First-principles data

PET-OMAD-S+D3(BJ) (machine-learned potential) predicts that AgInPCl (P3m1) has a polycrystalline shear modulus in the Voigt-Reuss-Hill approximation of 16.71 GPa, a VRH Young's modulus of 45.41 GPa, a second-order elastic constant C11 of 81.91 GPa, a second-order elastic constant C12 of 43.04 GPa, a second-order elastic constant C13 of 37.97 GPa and a second-order elastic constant C33 of 80.45 GPa.
RPBE predicts that the zirconium cobalt nickel germanide ZrCo2NiGe4 (Pm) (remark: doubtful: it includes the strain energy of another functional's geometry) has an E_form of -0.1 eV atom⁻¹.
PBE+U predicts that Cs2MnI6O18 (R-3) has an E_form of -1.1 eV atom⁻¹.
DFT (PBEsol) predicts that silica (Ima2) (+1% biaxial strain in the (001) plane) has an electron effective mass of 0.61 m₀. Measurements on SiO2 (amorphous) find an electron mass of 0.5 m_e (film, tunnelling effective mass, thermally grown thin oxide, Fowler-Nordheim tunnelling).
PET-OMat-S (machine-learned potential) gives the potassium silver sulfide K5AgS3 (P-62m) (+1% biaxial strain in the (0001) plane) a mean atomic volume of 35 Å^3/atom.
GLLB-SC predicts that Cd2SeTe (R3m) has a calculated min. direct gap of 0.823 eV.
DFT (PBE) predicts that nickel nitride (P6322) (-1% biaxial strain in the (0001) plane) has an a of 4.562 Å, a lattice parameter c of 4.355 Å, a mass density of 8.041 g/cm³, an average nearest-neighbor distance of 1.877 Å, a minimum first-shell coordination distance d_min of N of 1.877 Å and a maximum distance from N to its first-shell neighbors of 1.877 Å. When Ni3N (hexagonal, P6322) is measured, a = 4.62, c = 4.3 Å (recovered from 20 GPa and 2000 K, electron diffraction). When unstrained Ni3N (hexagonal, P6322) is measured, the density is 7.66 g/cm³.
DFT (PBEsol) predicts that Sn2TiGeS4Se4 (C2) (on the lattice of Sn2SiGeS4Se4) has a hole conductivity effective mass (directional harmonic mean) of 0.636 m₀.
DFT (PBE) predicts that rock-salt CrN (Fm-3m) (-1% uniaxial strain along [111]) (remark: not the ground state) has an a of 4.145 Å, a mass density of 6.155 g/cm³, an average nearest-neighbor distance of 2.073 Å, a minimum first-shell coordination distance d_min of N of 2.073 Å, a maximum distance from N to its first-shell neighbors of 2.073 Å and an average lateral strain of 0.286 %. Experiment gives unstrained CrN (fcc, Fm-3m) a = 4.15 Å and a density of 6.12 g/cm³.
r2SCAN meta-GGA predicts that AlB2N3 (Cmc21) (+1.6% biaxial strain in the (010) plane, other dimensions held) has an electron effective mass of 0.87 m₀.
revTPSS predicts that Ge3Si7 (Imm2) (-1.5% biaxial strain in the (001) plane) has a calculated electronic band gap of 0.3 eV. Experiment gives Si0.70Ge0.30 (alloy, amorphous) an optical gap of 1.5 eV (film, hydrogenated amorphous alloy).
DFT (PBE) predicts that the yttrium cobalt carbide YCo4C (P6/mmm) has an a of 5.001 Å and a lattice parameter c of 6.675 Å.
r2SCAN meta-GGA gives the potassium thallium chromium fluoride KTl2CrF6 (Fm-3m) a largest local spin magnetic moment μ_spin of 2.870 μB.
HSEsol gives a sheet of WMoO6 a calculated min. direct gap of 3.326 eV.
r2SCAN meta-GGA gives NiAs-type MoN (P63/mmc) (+2.4% uniaxial strain along [0001]) an electronic density of states near the Fermi level (within about 0.2 eV) of 0.482 states/eV per atom and a Fermi velocity averaged over the Fermi surface of 6.915 10⁵ m/s.
HSEsol gives barium stannate (P63/mmc) a calculated min. direct gap of 3.520 eV. Experimentally, BaSnO3 (cubic perovskite, Pm-3m) has a smallest direct gap of 3.1 eV (single crystal, optical transmission).
DFT (PBEsol) predicts that titanium orthosilicate (P2) has a mean atomic volume of 16 Å^3/atom.
DFT (PBEsol) gives HfZr2Nb2C2N3 (Imm2) (+0.8% uniaxial strain along [100]) a maximum distance from C to its first-shell neighbors of 2.316 Å and an average lateral strain of -0.190 %.
DFT (PBEsol) predicts that the lead hafnium titanium oxide Pb2HfTiO6 (Pmm2) has a minimum optical phonon frequency ω_min at the Γ point (imaginary modes negative) of -35.01 cm^-1.
PET-OMat-S (machine-learned potential) gives Ga3PAsSb (P3m1) (remark: without LO-TO splitting) a highest-frequency Γ mode without LO–TO splitting of 334 cm^-1.
mBJ predicts that W3MoS2Se6 (Pm) has a calculated min. direct gap of 1.239 eV.
DFT (PBE) gives the manganese iron boride MnFeB8 (P2/m) a largest local spin magnetic moment μ_spin of 0.504 μB.
r²SCAN+rVV10 gives niobium disulfide (R-3m) (remark: without LO-TO splitting) a highest-frequency Γ mode without LO–TO splitting of 401 cm^-1. As measured, NbS2 (3-layer polytype, R3m) has a highest zone-centre phonon of 450 cm⁻¹ (Raman spectroscopy).
MACE-MPA-0 (machine-learned potential) predicts that Mn2CoO3 (Immm) (-2.4% biaxial strain in the (001) plane) has a mean atomic volume of 11 Å^3/atom.